{"formula": "Be6S5O", "sg": "P31m, No. 157", "case": "(0001)-plane biaxial strain: +0.8%", "xc": "DD-r²SCANH", "calculated E_g [eV]": 5.23}
{"formula": "α-zinc diphosphide", "sg": "P43212, No. 96", "case": "uniaxial strain ∥ [001]: -2.25%", "xc": "DFT (LDA)", "calculated E_g [eV]": 1.26, "observed": "unstrained ZnP2 (P43212): band gap 2.1 eV (single crystal, indirect gap)"}
{"formula": "Ba3Lu4O9", "sg": "R32, No. 155", "case": "strained +1.8% in shear between [11-20] and [1-100]", "xc": "WC", "calculated E_g [eV]": 3.09, "observed": "unstrained Ba3Lu4O9 (R3): band gap 5.64 eV (powder, diffuse reflectance)"}
{"formula": "TiSi3C4", "sg": "Amm2, No. 38", "case": "(001)-plane biaxial strain: +2%", "xc": "M08-SO", "calculated E_g [eV]": 4.86}
{"formula": "silver indium ditelluride (AgInTe2)", "sg": "I-42m, No. 121", "case": "(110)-plane biaxial strain: -1%", "xc": "vdW-DF-cx", "calculated E_g [eV]": 0.94, "observed": "unstrained AgInTe2 (chalcopyrite, I-42d): band gap 0.96 eV"}
{"formula": "NbZn2", "sg": "I4/mmm, No. 139", "xc": "hybrid DFT (HSE06)", "calculated E_g [eV]": 0.00}
{"formula": "Hf3TaN4", "sg": "Pmm2, No. 25", "case": "uniaxial strain ∥ [100]: +0.75%", "xc": "DFT (LDA)", "calculated E_g [eV]": 0.00}
{"formula": "La6Sb3Se2S", "sg": "C2/m", "xc": "r²SCAN+SOC", "calculated E_g [eV]": 0.00}